{"compound": "β-RbMnCl3·2H2O", "system": "(021)-oriented surface, terminated by ClH over RbMnClH2O2", "method": "r2SCAN+U", "isotropic part of the surface stress tensor (positive for tension) [N/m]": 0.4}
{"compound": "B6 Rh1 Sc2", "space_group": "#55", "system": "neutral boron-site vacancy, Wyckoff site 4h, x = 0.02, y = 0.29, z = 0.5, boron-rich growth", "method": "r²SCAN", "energy of formation [eV]": 2.01}
{"compound": "O6 Sn1 Ti2", "space_group": "#162", "system": "aluminum substitutional on tin", "method": "DD-RSH-CAM", "E(0/−1) - E_VBM [eV]": 1.69, "E_CBM - E(0/−1) [eV]": 2.68}
{"compound": "1T-PtS2", "system": "(0001)-oriented surface, terminated by S over Pt, from the bulk band edges", "method": "r2SCAN+rVV10", "ionisation energy [eV]": 5.85}
{"compound": "MgCu2-type LuAl2", "system": "(100)-oriented surface, terminated by Lu over 2 Al and, on the other side, terminated by 2 Al over Lu", "method": "r²SCAN", "averaged surface energy E_surf [J/m²]": 1.65, "average of the principal surface stresses (mean of both faces, tension positive) [N/m]": 1.5}
{"compound": "ZnIn2SnSb4", "space_group": "I-42m", "system": "(110) surface, ending in Sb over 2 In, from the bulk band edges", "method": "r2SCAN+rVV10", "E_vac − E_CBM [eV]": 4.50}
{"compound": "Sr2MgWO6", "space_group": "I4/m", "system": "interstitial H", "method": "r2SCAN with HSE06 band edges", "remark": "further charges may be stable", "photoluminescence linewidth at 300 K for recombination of a valence-band hole with the defect in charge state 0 [eV]": 0.69}
{"compound": "stannite CuZn2GaSe4", "space_group": "#121", "system": "interstitial hydrogen atom", "method": "HSE", "E(+1/−1) - E_VBM [eV]": 1.31, "E_CBM - E(+1/−1) [eV]": 0.49}
{"compound": "CsHg2PuBr8", "space_group": "P-1", "method": "r2SCAN+rVV10", "computed minimum direct band gap [eV]": 1.08, "computed energy gap including spin-orbit interaction [eV]": 0.90}
{"compound": "Al2 Se3", "space_group": "#9", "system": "silicon substitutional on aluminum, at (0, 0.08, 0), Wyckoff 4a", "method": "r2SCAN+rVV10 with HSE06 band edges", "photoluminescence linewidth at 300 K for recombination of a valence-band hole with the defect in charge state -1 [eV]": 0.54}
{"compound": "Ba2 Ca1 O6 Ru1", "space_group": "#225", "system": "(110)-oriented surface, terminated by 2 O over Ba2CaRuO2", "method": "r²SCAN", "specific surface energy [J/m²]": 0.96}
{"compound": "Al2 Ba3 P4", "space_group": "#62", "system": "(001)-oriented surface, terminated by Ba over P, from the bulk band edges", "method": "HSE", "E_vac − E_CBM [eV]": 1.23}
{"compound": "wurtzite CdS", "space_group": "#186", "system": "nitrogen substitutional on sulfur", "method": "HSE", "zero-phonon line for electron capture in charge state 0 [eV]": 1.59, "dFC (electron capture, initial charge state 0) [eV]": 0.56, "mean phonon energy Eph for capture of an electron by the 0 charge state [meV]": 27, "lower bound to the Huang-Rhys S factor for electron capture at a centre in charge state 0": 20.8, "classical electron capture barrier for charge state 0 [eV]": 0.48, "photoluminescence peak energy for radiative recombination of a conduction-band electron with the defect in charge state 0 [eV]": 1.03}
{"compound": "Al2 O7 Si2", "space_group": "#12", "system": "interstitial hydrogen atom", "method": "r2SCAN with HSE06 band edges", "remark": "The perfect crystal gains by a distortion that a defect or a carrier set off in another calculation, so it is probably unstable at 0 K, and these numbers are for the undistorted form", "E(+1/−1) - E_VBM [eV]": 4.92, "E_CBM - E(+1/−1) [eV]": 2.38}
{"compound": "kyawthuite (BiSbO4)", "system": "chromium substitutional on antimony", "method": "r2SCAN with HSE06 band edges", "ZPL (h⁺ capture at q = -2) [eV]": 2.38, "reorganization energy for hole capture by the q = -2 defect [eV]": 0.67, "average phonon energy ⟨ħω⟩ for hole trapping at a defect of charge -2 [meV]": 68, "lower-bound Huang-Rhys factor for capture of a hole by the defect with charge -2": 9.9, "ΔEb (classical, nonradiative hole capture, q = -2) [eV]": 1.09, "emission peak energy for radiative hole capture in charge state -2 [eV]": 1.71}
{"compound": "ordered GeSe0.5S0.5", "space_group": "#26", "system": "sulfur antisite on the selenium site, at the defect's most favorable μ limit", "method": "r2SCAN+rVV10 with HSE06 band edges", "formation energy ΔEf with the Fermi level at the center of the bandgap [eV]": -0.10}
{"compound": "rhombohedral B4C", "space_group": "#166", "system": "(10-11)-oriented surface, terminated by a half layer of B over C, from the bulk band edges", "method": "r²SCAN", "ionisation energy [eV]": 6.67}
{"compound": "Ag2MnCr2Se6", "space_group": "C2/m", "system": "(001) surface, ending in half a plane of Ag over 3 Se, from the bulk band edges", "method": "r²SCAN", "E_vac − E_CBM [eV]": 3.85}
{"compound": "Cd2P6O17", "space_group": "P21/c", "system": "C on O's site, site 2a at 0 0 0", "method": "HSE", "remark": "By its imaginary polar vibration the perfect crystal would distort at 0 K, and these numbers are for the undistorted form", "E(+2/+1) - E_VBM [eV]": 1.35, "E_CBM - E(+2/+1) [eV]": 5.09, "E(+1/0) - E_VBM [eV]": 2.08, "E_CBM - E(+1/0) [eV]": 4.36, "E(0/−1) - E_VBM [eV]": 3.55, "E_CBM - E(0/−1) [eV]": 2.90}
{"compound": "K3 S11 Ta2", "space_group": "#15", "system": "(11-1)-oriented surface, terminated by KS over KS and S", "method": "r2SCAN+rVV10", "isotropic part of the surface stress tensor (positive for tension) [N/m]": 0.0}
{"compound": "bixbyite In2O3", "space_group": "#206", "system": "diffusion of indium-site zirconium via indium vacancies, charge state -2", "method": "r²SCAN", "three-dimensional migration energy [eV]": 2.73, "highest saddle-point energy for solute jumps [eV]": 2.73}
{"compound": "Cl6 Cs2 Ge1", "space_group": "#225", "system": "strontium substitutional on cesium, at the defect's most favorable μ limit", "method": "r2SCAN+rVV10 with HSE06 band edges", "remark": "further charges may be stable", "energy of formation for net charge +1 with the electron chemical potential at the VBM [eV]": -1.52, "energy of formation for net charge -1 with the electron chemical potential at the VBM [eV]": 4.29}
{"compound": "Zn2Ge2AsP3", "space_group": "C2", "system": "Fe on Zn's site, in the growth that favours it most", "method": "r2SCAN with HSE06 band edges", "energy of formation for net charge +2 with the electron chemical potential at the VBM [eV]": 1.32, "energy of formation for net charge +1 with the electron chemical potential at the VBM [eV]": 0.96, "energy of formation for net charge 0 with the electron chemical potential at the VBM [eV]": 1.11, "energy of formation for net charge -1 with the electron chemical potential at the VBM [eV]": 2.06, "energy of formation for net charge -2 with the electron chemical potential at the VBM [eV]": 4.10, "energy of formation for net charge -3 with the electron chemical potential at the VBM [eV]": 6.42}
{"compound": "alluaudite-type Na3In2(PO4)3", "system": "(100)-oriented surface, terminated by O over O and Na3P, from the bulk band edges", "method": "HSE", "ionisation energy [eV]": 8.41}
{"compound": "zinc blende InP", "system": "phosphorus–sulfur complex (P_In–S_P)", "method": "r²SCAN", "remark": "at or just beyond a band edge in HSE06", "E(+2/+1) - E_VBM [eV]": -0.12}
{"compound": "monoclinic GeP", "system": "oxygen substitutional on phosphorus, 4i site at (0.34, 0, 0.32), under the growth conditions most favorable for the defect", "method": "r2SCAN+rVV10 with HSE06 band edges", "remark": "further charges may be stable", "energy of formation for net charge +1 with the electron chemical potential at the VBM [eV]": 1.94, "energy of formation for net charge 0 with the electron chemical potential at the VBM [eV]": 2.24, "energy of formation for net charge -1 with the electron chemical potential at the VBM [eV]": 2.50}
{"compound": "ferroelectric LiNbO3", "space_group": "R3c", "system": "Zr on Li's site, in the growth that favours it most", "method": "r2SCAN with HSE06 band edges", "remark": "further charges may be stable", "energy of formation for net charge +3 with the electron chemical potential at the VBM [eV]": -10.76, "energy of formation for net charge +2 with the electron chemical potential at the VBM [eV]": -6.55}
{"compound": "zinc blende AlAs", "system": "carbon–carbon complex (C_As–C_As)", "method": "r²SCAN", "remark": "at or just beyond a band edge in HSE06", "E(−1/−2) - E_VBM [eV]": -0.19}
{"compound": "ordered In0.75Al0.25P", "space_group": "#215", "observed": "In0.75Al0.25P (alloy, P63mc): band gap 2.05 eV (nanostructure, 300 K, cathodoluminescence)", "method": "r²SCAN", "computed band gap [eV]": 1.69}
{"compound": "α-quartz GeO2", "system": "nitrogen hopping between interstitial positions, charge state -1", "method": "HSE", "remark": "this method missed its lab check", "three-dimensional diffusion barrier [eV]": 1.87}
{"compound": "Fe1 P1 Se1", "space_group": "#14", "system": "(100)-oriented surface, terminated by Se over Fe", "method": "r²SCAN", "Δz of surface Se (positive away from the slab center) [Å]": 0.01}
{"compound": "SnGeF6", "space_group": "Fm-3m", "system": "(111) surface, ending in half a plane of Sn over 3 F", "method": "r²SCAN", "specific surface energy [J/m²]": 0.08}